Computed values

With RPBE, we obtain for tetragonal CsAuI3 perovskite a cell length a of 8.965 angstrom and a lattice constant c of 13.364 angstrom. When it is measured, a = 8.285, c = 12.085 Å (tetragonal distorted perovskite, single crystal, 298 K, single-crystal X-ray diffraction).
Calculations on PdCrO2 (No. 166) with r2SCAN+D4 yield a cell length a of 2.978 angstrom and a lattice constant c of 18.023 angstrom. Experiment gives PdCrO2 (R-3m) a = 2.923, c = 18.093 Å (delafossite, 300 K, hexagonal setting, synchrotron X-ray powder diffraction).
With optB86b-vdW, we obtain for spinel CdIn2O4 a cell length a of 9.241 angstrom. In the lab, CdIn2O4 (Fd-3m) shows a = 9.115 Å (spinel).
With LAK, we obtain for α-MnS (No. 225) a cell length a of 5.246 angstrom. In experiments on it, a = 5.21 Å (NaCl type (B1), 299 K).
With PBE, we obtain for C14 NbFe2 a cell length a of 4.787 angstrom and a lattice constant c of 7.895 angstrom. Experiment gives NbFe2 (P63/mmc) a = 4.835, c = 7.88 Å (C14).
With AM05, we obtain for K3CdB5O10 (No. 14) (remark: it relaxed far from the starting structure) a cell length a of 7.811 angstrom, a unit-cell edge length b of 19.484 angstrom, a lattice constant c of 8.500 angstrom and a β of 120.10 degrees.
Calculations on Li2ZnGe (No. 216) with HSE06 yield a cell length a of 6.117 angstrom. Experimentally, it has a = 6.14 Å.
With vdW-DF-cx, we obtain for Ag5SbS4 (No. 36) a cell length a of 7.777 angstrom, a unit-cell edge length b of 12.287 angstrom and a lattice constant c of 8.356 angstrom. Experiment gives Ag5SbS4 (Cmc21) a = 7.873, b = 12.467, c = 8.583 Å (diffraction, on the paper's own axes).
With HSE06, we obtain for α-Bi2O2(SeO3) a cell length a of 11.674 angstrom, a unit-cell edge length b of 16.487 angstrom and a lattice constant c of 5.500 angstrom. Experimentally, it has a = 11.425, b = 16.244, c = 5.487 Å (293 K, diffraction, on the paper's own axes).
With r2SCAN+rVV10, we obtain for RuGa2 (No. 70) a cell length a of 4.710 angstrom, a unit-cell edge length b of 8.150 angstrom and a lattice constant c of 8.665 angstrom. In experiments on RuGa2 (Fddd), a = 8.19, c = 8.712 Å (orthorhombic TiSi2 type, ceramic, powder XRD, on the paper's own axes).
Calculations on PbFe12O19 (No. 194) with RPBE yield a cell length a of 5.939 angstrom and a lattice constant c of 23.476 angstrom. Measurements on it find a = 5.9, c = 23.09 Å (magnetoplumbite, 298 K).
With vdW-DF3-opt2, we obtain for KCu3S2 (No. 12) a cell length a of 14.516 angstrom, a unit-cell edge length b of 3.874 angstrom, a lattice constant c of 8.175 angstrom and a β of 113.38 degrees. When it is measured, a = 14.773, b = 3.946, c = 8.182 Å (single crystal, X-ray diffraction, on the paper's own axes).
With r2SCAN0, we obtain for sigma-Ta2Al (P42/mnm) a cell length a of 9.894 angstrom and a lattice constant c of 5.176 angstrom. Experiment gives Ta2Al (P42/mnm) a = 9.828, c = 5.232 Å (Nb2Al type).
Calculations on LaNi (No. 63) with r2SCANh yield a cell length a of 3.797 angstrom, a unit-cell edge length b of 11.077 angstrom and a lattice constant c of 4.338 angstrom. Experimentally, LaNi (Cmcm) has a = 3.907, b = 10.81, c = 4.396 Å (on the paper's own axes).
With optB86b-vdW, we obtain for yellow-phase CsSnI3 (Pnma) a cell length a of 10.394 angstrom, a unit-cell edge length b of 4.717 angstrom and a lattice constant c of 17.657 angstrom. As measured, it has a = 10.35, b = 4.763, c = 17.684 Å (300 K, diffraction, on the paper's own axes).
With revTPSS, we obtain for Sc5Ge3 (No. 193) a cell length a of 7.906 angstrom and a lattice constant c of 5.838 angstrom. As measured, it has a = 7.94, c = 5.88 Å (hexagonal).